antiperovskite FeNi3N by DFT (PBE) → maximum local moment m_max 3.16 Bohr magnetons, spontaneous magnetization 0.00 T, magnitude of the spin polarization at the Fermi level 0.0 %, energetic preference for ferromagnetism over the lowest-lying alternative ordering -12 meV per magnetic atom [expt.: (Fe0.25Ni0.75)4N (alloy, γ' perovskite-type, Pm-3m): saturation moment per atom = 0.678 μB (powder, 80 K, vibrating sample magnetometer)]
NiMnO3 (P-31c, no. 163) by r2SCAN+U → maximum local moment m_max 2.72 Bohr magnetons, spontaneous magnetization 0.00 T, energetic preference for ferromagnetism over the lowest-lying alternative ordering -52 meV per magnetic atom [expt.: NiMnO3 (R-3): ordered moment = 2.2 μB (for Mn, neutron diffraction); NiMnO3 (ilmenite, R-3): saturation magnetisation = 0.126 T (298 K)]
Fe5SiB2 (I4/mcm, no. 140) by DFT (r2SCAN) → maximum local moment m_max 2.57 Bohr magnetons, spontaneous magnetization 1.66 T, magnitude of the spin polarization at the Fermi level 38 %, energetic preference for ferromagnetism over the lowest-lying alternative ordering 32 meV per magnetic atom [expt.: net moment = 1.13 μB/atom (at 5 K, from the magnetisation in 5 T, on a polycrystal)]
InCrSe2 (P6_3/mmc, no. 194) by DFT (r2SCAN) (remark: the magnetic order is undecided) → maximum local moment m_max 3.02 Bohr magnetons, spontaneous magnetization 0.39 T, magnitude of the spin polarization at the Fermi level 87 %, energetic preference for ferromagnetism over the lowest-lying alternative ordering 9 meV per magnetic atom
monoclinic VS4 by DFT (r2SCAN) → maximum local moment m_max 0.97 Bohr magnetons, spontaneous magnetization 0.00 T, energetic preference for ferromagnetism over the lowest-lying alternative ordering -123 meV per magnetic atom
LuNiH3 (Cmcm, no. 63) by DFT (r2SCAN) (remark: the magnetic order is undecided) → maximum local moment m_max 0.59 Bohr magnetons, spontaneous magnetization 0.20 T, magnitude of the spin polarization at the Fermi level 43 %, energetic preference for ferromagnetism over the lowest-lying alternative ordering 1 meV per magnetic atom
NaNiAsO4 (R-3, no. 148) by r2SCAN+rVV10 → maximum local moment m_max 1.66 Bohr magnetons, spontaneous magnetization 0.00 T, energetic preference for ferromagnetism over the lowest-lying alternative ordering -5 meV per magnetic atom
KMnCuAs2 (I-4m2) by DFT (r2SCAN) → maximum local moment m_max 3.49 Bohr magnetons, spontaneous magnetization 0.32 T, magnitude of the spin polarization at the Fermi level 100 %, energetic preference for ferromagnetism over the lowest-lying alternative ordering 8 meV per magnetic atom